Computed values

At the PBEsol level, KInSe2 [I4/mcm] shows a harmonic average of the effective mass of holes over crystal directions of 0.777 mₑ, a VRH shear modulus G of 13.70 GPa, a VRH-averaged elastic modulus E of 34.35 GPa, a C11 of 40.45 GPa and a C12 of 12.00 GPa. At the PBEsol level, L12 YIn3 (under biaxial strain of +1% in the (001) plane, other dimensions fixed) shows a lowest zone-center optical phonon frequency (negative if imaginary) of 89.35 cm^-1, a phonon-induced electrical resistivity parallel to the basal plane at 300 K of 13.81 μΩ-cm, a phonon-limited electrical resistivity ρc at 300 K of 12.93 μΩ-cm, an electron-phonon coupling strength λ of 0.483 and a 300 K electron mean free path of 9.207 nm. In experiments on unstrained YIn3 (Pm-3m), the resistivity is 8 μΩ cm (single crystal, 295 K, four-wire resistance).